[DFT (PBE)] ZrO2 (zirconium oxide), film with its surfaces parallel to the (101) planes, about 15 Å thick, with Se for the outermost O: ionization energy = 5.96 eV
[HSE06 hybrid DFT] zinc-blende ZnS(110) surface (F-43m), 11.4 Å film: ionization energy = 6.76 eV; vs expt.: ionisation energy 7.5 eV ((110) face, photoemission)
[PBE+D3(BJ)] SiO2 (silicon(IV) oxide) (Cc), (010) surface, 13.2 Å film: ionization energy = 6.55 eV; vs expt.: SiO2 (amorphous): ionisation energy 9.4 eV
[r2SCAN meta-GGA] Al4PBi2Sb (P3m1), (11-20) surface, 4.3 Å film: ionization energy = 5.36 eV
[rSCAN] antifluorite dipotassium telluride(111) surface, 14.3 Å film: ionization energy = 3.71 eV
[PBE+D3(BJ)] Ga2SeS (P3m1), free-standing 2D crystal, 2 layers (remark: doubtful): ionization energy = 5.44 eV
[r2SCAN meta-GGA] VCoSi(110) surface (F-43m), 11.4 Å film: ionization energy = 4.48 eV
[DFT (PBEsol)] HfO2 (hafnium dioxide), film with its surfaces parallel to the (100) planes, about 8 Å thick, with Se for the outermost O: ionization energy = 5.66 eV